Simulation summary

## monoclinic La3SbO3 (#12)
DFT (r2SCAN) results
total magnetic moment per atom: 0.0 μB/atom

## tetragonal Pr6Zn5 (#139)
DFT (r2SCAN) results
remark: 4f moments left out; the magnetic order is undecided
maximum local magnetic moment: 0.13 Bohr magnetons
net magnetization: 0.03 T
modulus of the electron spin polarization P(E_F): 4 %
energy advantage of parallel spin alignment over the best alternative arrangement: 3 meV per magnetic atom

## cubic MgO2
hybrid DFT (HSE06) results
calculated minimum direct energy gap: 6.48 eV
measured: MgO2 (Pa-3): optical gap 4.41 eV (nanostructure, UV-Vis absorption)

## tetragonal LuY2O2Se2Br(110) (#107)
DFT (r2SCAN) results
remark: on (110), next to O and Y
kinetic barrier to dissociative adsorption of H2 gas with the r2SCAN meta-GGA: 0.057 eV
dissociation barrier of adsorbed H2 (r2SCAN): 0.26 eV
DFT-r2SCAN transition-state energy for bond cleavage in H2: 0.06 eV
DFT-r2SCAN energy of side-by-side H2 dissociation products: -0.66 eV

## YBi15Zr16O56 (R-3m)
hybrid DFT (HSE06) results
bandgap calculated with spin–orbit coupling (SOC): 3.34 eV

## monoclinic CaPd3As2 (#12)
DFT (r2SCAN) results
G-modulus: 37 GPa
Young modulus: 100 GPa

## monoclinic Rb2Bi4Se7 (#11)
r²SCAN+rVV10 results
calculated VBM–CBM gap: 1.0 eV

## tetragonal Ba5Mg4Au4 (#87)
DFT (r2SCAN) results
bulk modulus B_0: 32 GPa